First-principles data

face-centered cubic platinum | LDA | unscreened plasma energy averaged over polarisation directions: 8.901 eV | direction-averaged resistivity scaling figure of merit (ρ0λ): 3.437 10⁻¹⁶ Ω m²; vs measured: plasma energy = 6.6 eV (300 K, infrared Drude fit)
fcc nickel | PBEsol (remark: doubtful) | unscreened plasma energy averaged over polarisation directions: 7.203 eV; vs measured: plasma energy = 4.88 eV (Drude fit by eye to infrared optical constants)
face-centered cubic palladium | SCAN | unscreened plasma energy averaged over polarisation directions: 7.412 eV | direction-averaged resistivity scaling figure of merit (ρ0λ): 4.383 10⁻¹⁶ Ω m²; vs measured: plasma energy = 5.46 eV (Drude fit by eye to infrared optical constants)
L10 PdAu (P4/mmm) | r2SCAN | unscreened plasma energy averaged over polarisation directions: 6.338 eV | free-carrier plasma energy in the ab plane: 6.518 eV | bare c-axis plasma frequency ωp,c: 5.961 eV | direction-averaged resistivity scaling figure of merit (ρ0λ): 9.951 10⁻¹⁶ Ω m² | ρλ perpendicular to the c-axis: 8.898 10⁻¹⁶ Ω m² | ρλ figure of merit for c-axis transport: 13.04 10⁻¹⁶ Ω m²
Co3Ru (Pm-3m, No. 221) | PBE | unscreened plasma energy averaged over polarisation directions: 6.412 eV | direction-averaged resistivity scaling figure of merit (ρ0λ): 4.488 10⁻¹⁶ Ω m² | mixing enthalpy (reference states: Co and Ru, both in space group Fm-3m): 122.5 meV per atom | Poisson's ratio (Hill): 0.261 | aggregate compressional wave velocity VP: 6.048 km/s | polycrystalline transverse sound velocity: 3.439 km/s
LiAg (P4/mmm) | PBE | unscreened plasma energy averaged over polarisation directions: 7.391 eV | free-carrier plasma energy in the ab plane: 7.383 eV | bare c-axis plasma frequency ωp,c: 7.406 eV | direction-averaged resistivity scaling figure of merit (ρ0λ): 9.997 10⁻¹⁶ Ω m² | ρλ perpendicular to the c-axis: 10.04 10⁻¹⁶ Ω m² | ρλ figure of merit for c-axis transport: 9.908 10⁻¹⁶ Ω m²
B2 AlCo (Pm-3m, No. 221) | PBEsol | unscreened plasma energy averaged over polarisation directions: 4.002 eV | direction-averaged resistivity scaling figure of merit (ρ0λ): 17.20 10⁻¹⁶ Ω m²
L10 CuPd | WC | unscreened plasma energy averaged over polarisation directions: 5.710 eV | free-carrier plasma energy in the ab plane: 5.738 eV | bare c-axis plasma frequency ωp,c: 5.651 eV | direction-averaged resistivity scaling figure of merit (ρ0λ): 9.283 10⁻¹⁶ Ω m² | ρλ perpendicular to the c-axis: 9.174 10⁻¹⁶ Ω m² | ρλ figure of merit for c-axis transport: 9.509 10⁻¹⁶ Ω m²
Ca3La (Pm-3m, No. 221) | PBE | unscreened plasma energy averaged over polarisation directions: 2.664 eV | direction-averaged resistivity scaling figure of merit (ρ0λ): 15.02 10⁻¹⁶ Ω m² | mixing enthalpy (reference states: Ca and La, both in space group Fm-3m): 102.1 meV per atom
L10 CuNi (P4/mmm, No. 123) | PBE | unscreened plasma energy averaged over polarisation directions: 5.648 eV | free-carrier plasma energy in the ab plane: 5.901 eV | bare c-axis plasma frequency ωp,c: 5.105 eV | direction-averaged resistivity scaling figure of merit (ρ0λ): 6.813 10⁻¹⁶ Ω m² | ρλ perpendicular to the c-axis: 6.042 10⁻¹⁶ Ω m² | ρλ figure of merit for c-axis transport: 9.148 10⁻¹⁶ Ω m²
AgPt (P4/mmm, No. 123) | r2SCAN+rVV10 | unscreened plasma energy averaged over polarisation directions: 7.076 eV | free-carrier plasma energy in the ab plane: 7.883 eV | bare c-axis plasma frequency ωp,c: 5.092 eV | direction-averaged resistivity scaling figure of merit (ρ0λ): 8.619 10⁻¹⁶ Ω m² | ρλ perpendicular to the c-axis: 6.936 10⁻¹⁶ Ω m² | ρλ figure of merit for c-axis transport: 16.75 10⁻¹⁶ Ω m²
In (indium) (Fm-3m, No. 225) | PBEsol | unscreened plasma energy averaged over polarisation directions: 10.81 eV | direction-averaged resistivity scaling figure of merit (ρ0λ): 6.755 10⁻¹⁶ Ω m²; vs measured: In (I4/mmm): plasma energy = 10.9 eV (unrestricted Drude plus two-Lorentz fit)